We ran DFT-PBEsol on Mg4ZnSe5 [R3m] and found that its theoretical VBM–CBM gap is 1.88 eV.

When cubic KTaO$_{3}$ [#221] is calculated with DFT (LDA), the theoretical VBM–CBM gap is 2.12 eV. As measured, it has a band gap of 3.5 eV (powder, diffuse reflectance).